We ran DFT-r2SCAN on AgAuYCa in F-43m, cubic and found that its lattice constant a is 7.208 angstrom, its crystallographic density D<sub>x</sub> is 7.695 g/cc, its average nearest-neighbor distance is 3.121 angstrom and its minimum atomic pair distance r<sub>min</sub> is 3.121 angstrom. When a lithium-for-zirconium substitution (Li<sub>Zr</sub>) in Zr<sub>2</sub>Si in I4/mcm, tetragonal (1 out of 16) is calculated with DFT-r2SCAN, the lattice constant a is 6.606 angstrom, the c-axis lattice parameter is 5.307 angstrom, the average bond length at the dopant site (15 nearest neighbors) is 3.217 angstrom and the lattice volume change on a per-atom basis is -0.491 %. When AgBaSi in P2<sub>1</sub>3, cubic is calculated with DFT-r2SCAN, the lattice constant a is 6.906 angstrom. When α-MoO3 in Pnma is calculated with rVV10, the lattice constant a is 14.11 angstrom, the length of lattice vector b is 3.716 angstrom and the c-axis lattice parameter is 3.944 angstrom. As measured, MoO3 (Pnma) has a = 13.86, b = 3.697, c = 3.962 Å (diffraction, on the paper's own axes). We ran r2SCAN+D3(BJ) on HfSnSe2Te2 in P-3m1 and found that its lattice constant a is 3.892 angstrom and its c-axis lattice parameter is 12.97 angstrom. When Al<sub>7</sub>Ti<sub>3</sub> in P-1, triclinic is calculated with DFT-r2SCAN, the lattice constant a is 3.896 angstrom, the length of lattice vector b is 5.630 angstrom and the c-axis lattice parameter is 7.501 angstrom. When Ru<sub>4</sub>Cr<sub>9</sub> in R-3m, rhombohedral is calculated with DFT-r2SCAN, the lattice constant a is 4.638 angstrom and the c-axis lattice parameter is 25.38 angstrom. We ran DFT-r2SCAN on In<sub>5</sub>Sr in P6/mmm, hexagonal and found that its lattice constant a is 5.206 angstrom, its c-axis lattice parameter is 7.092 angstrom, its crystallographic density D<sub>x</sub> is 6.602 g/cc, its average nearest-neighbor distance is 3.160 angstrom and its minimum atomic pair distance r<sub>min</sub> is 3.005 angstrom. When a chlorine-for-oxygen substitution (Cl<sub>O</sub>) (site 5 of 8) in GaSc<sub>3</sub>Mg<sub>2</sub>O<sub>8</sub> in Cm, monoclinic (1 out of 16) is calculated with DFT-r2SCAN, the lattice constant a is 17.68 angstrom, the length of lattice vector b is 3.372 angstrom, the c-axis lattice parameter is 5.812 angstrom, the average bond length at the dopant site (4 nearest neighbors) is 2.495 angstrom and the lattice volume change on a per-atom basis is 5.465 %. When Pb<sub>5</sub>Mg<sub>2</sub>S<sub>5</sub>Se<sub>2</sub> in Cm, monoclinic is calculated with DFT-r2SCAN, the lattice constant a is 7.100 angstrom, the length of lattice vector b is 4.099 angstrom and the c-axis lattice parameter is 24.00 angstrom. We ran DFT-r2SCAN on AlGaHf<sub>4</sub>N<sub>2</sub> in Amm2, orthorhombic and found that its lattice constant a is 14.02 angstrom, its length of lattice vector b is 3.187 angstrom, its c-axis lattice parameter is 5.518 angstrom, its crystallographic density D<sub>x</sub> is 11.30 g/cc, its average nearest-neighbor distance is 2.397 angstrom and its average distance d<sub>avg</sub> from Ga to the 12 nearest atoms is 3.025 angstrom. When a germanium-for-arsenic substitution (Ge<sub>As</sub>) (site 3 of 4) in Ga<sub>4</sub>ZnAs<sub>4</sub>S in R3m, rhombohedral (1 out of 16) is calculated with DFT-r2SCAN, the lattice constant a is 3.969 angstrom, the c-axis lattice parameter is 48.80 angstrom, the average bond length at the dopant site (4 nearest neighbors) is 2.398 angstrom and the lattice volume change on a per-atom basis is -0.040 %.